First-principles data

## Cu<sub>3</sub>VTe<sub>3</sub>S [#160], (11-20) surface plane, outermost layer CuTe, subsurface CuVTeS, from the bulk band edges
HSE06 results
electron affinity: 3.51 eV

## K6MgO4 [P63mc], (11-20) surface, ending in K over KO, from the bulk band edges
r2SCAN results
remark: The ionisation energy lies outside the usual range, so it may be wrong
electron affinity: -0.56 eV

## C<sub>30</sub>H<sub>28</sub>CuN<sub>8</sub>O<sub>6</sub>S<sub>2</sub> [#2], (010) surface plane, outermost layer H (out of H<sub>2</sub>N), subsurface C, HN (out of H<sub>2</sub>N), C, C, H, C, C, HO<sub>2</sub>, C, H, N, C, N, C<sub>2</sub>H<sub>3</sub>O, C, C<sub>2</sub>H<sub>2</sub>, C, H, H, 2 H and 2 C, from the bulk band edges
r²SCAN+rVV10 results
electron affinity: 5.05 eV

## TlPrMo<sub>2</sub>O<sub>8</sub> [#126], (112) surface plane, outermost layer O, subsurface O, from the bulk band edges
r2SCAN results
remark: 4f levels left out
electron affinity: 3.39 eV

## wurtzite ZnO, (11-20) surface plane, outermost layer ZnO, subsurface ZnO, from the bulk band edges
HSE06 results
electron affinity: 4.48 eV
lab value: electron affinity = 4.38 eV ((11-20) face)

## chalcopyrite ZnSnN<sub>2</sub> [#122], (101) surface plane, outermost layer a half-occupied layer of N, subsurface Zn, N and Sn, from the bulk band edges
r2SCAN results
electron affinity: 5.70 eV

## Cu<sub>3</sub>VSeS<sub>3</sub> [#160], (10-11) surface plane, outermost layer a half-occupied layer of Cu, subsurface Se, from the bulk band edges
HSE06 results
electron affinity: 3.01 eV

## Zn<sub>2</sub>GeAs<sub>4</sub> [#62], (101) surface plane, outermost layer Zn<sub>2</sub>As, subsurface As, from the bulk band edges
HSE06 results
electron affinity: 3.79 eV